| Formula | Space group | Case | Method | Remark | Result | lab value |
|---|---|---|---|---|---|---|
| orthorhombic FeTaO4 | Cmm2, no. 35 | - | DFT (r2SCAN) | not the ground state | largest atomic spin magnetic moment 4.164 μ_B; ΔE (vs. P21/c phase) -14.25 meV atom⁻¹ | FeTaO4 (P42/mnm): ordered moment = 2.96 μB (for Fe, 77 K) |
| beta-Y2Si2O7 | C2/m | +2.25% shear strain between [010] and [100] | DFT (PBEsol) | doubtful | directional harmonic mean hole mass ⟨1/m_h*⟩⁻¹ 2.618 m0 | - |
| orthorhombic KAlSTe | Pmm2, no. 25 | P = 3 GPa | PBE+D4 | - | volume per atom 29.3 Å³/atom | - |
| orthorhombic HgSbNI2 | Amm2, no. 38 | - | rev-vdW-DF2 | - | formation energy per atom 0.28 eV per atom | - |
| cubic MnFePd6 | Fm-3m, no. 225 | - | DFT (r2SCAN) | - | bulk modulus B_0 175 GPa | - |
| Hf3Pb3C4Ge2 | P3m1 | - | rev-vdW-DF2 | - | volume per atom 20.1 Å³/atom | - |
| tetragonal AgNbO3 | - | -1% biaxial strain parallel to (001) | DFT (PBEsol) | - | a 5.440 Å; cell length c 3.968 Å; mass density 7.036 g/cm^3; mean NN distance 2.077 Å; shortest O nearest-neighbour distance 1.979 Å; maximum distance from O to its first-shell neighbors 1.984 Å | unstrained AgNbO3 (phase not stated): density = 6.8 g/cm³ (theoretical (X-ray) density); unstrained AgNbO3 (tetragonal P4/mbm): a = 5.582, c = 3.959 Å (733 K) |
| In3GaAsSb3 | Pmm2 | - | PET-MAD-S 1.6 (machine-learned potential) | - | volume per atom 31.7 Å³/atom | - |
| orthorhombic Au3Bi | Pmmn, no. 59 | - | DFT (PBE) | - | mass density 15.49 g/cm^3; mean NN distance 2.918 Å; a 4.639 Å; lattice parameter b 5.951 Å; cell length c 6.213 Å; mean distance between the bismuth site and the 12 closest atoms 3.241 Å | - |
| monoclinic InGa2Al3P6 | Cm, no. 8 | -0.8% strain applied along the [001] axis | PBEsol+D3 | - | directional harmonic mean hole mass ⟨1/m_h*⟩⁻¹ 0.280 m0 | - |
| rhombohedral Ni3Cu3Sn2 | R-3m, no. 166 | P = 5 GPa | DFT (PBE) | - | a 4.204 Å; cell length c 20.85 Å; mass density 9.430 g/cm^3; mean NN distance 2.564 Å; shortest Sn nearest-neighbour distance 2.558 Å; maximum distance from Sn to its first-shell neighbors 3.016 Å | - |
| cubic HfSe2 | Pa-3, no. 205 | - | PBE+D3(BJ) | doubtful: the gap is so narrow that the bands may be crossed or inverted | calculated min. direct gap 0.170 eV | HfSe2 (1T, P-3m1): smallest direct gap = 2.02 eV (reflectivity) |
| monoclinic Cd2SSe | Cm, no. 8 | Cm-ordered, unlike-pair fraction 44% | DFT (PBEsol) | - | volume per atom 26.3 Å³/atom | - |
| rhombohedral Ta4SnSe10 | R3m, no. 160 | +2.4% biaxial strain parallel to (0001) | PBE+D3(BJ) | - | a 3.562 Å; cell length c 92.73 Å; mass density 7.979 g/cm^3; mean NN distance 2.644 Å; shortest Se nearest-neighbour distance 2.623 Å; maximum distance from Se to its first-shell neighbors 2.714 Å | - |
| hexagonal Na3Sb | P63/mmc | -0.75% biaxial strain in the (0001) plane | DFT (r2SCAN) | - | minimum optical phonon frequency ω_min at the Γ point (imaginary modes negative) 47.86 cm⁻¹ | - |
| monoclinic PtPdSe2S2 | P21/c, no. 14 | +1.6% biaxial strain parallel to (001) | DFT (PBE) | doubtful: it relaxed to a cell whose proportions differ from the given one's by over 8% | volume per atom 24.4 Å³/atom | - |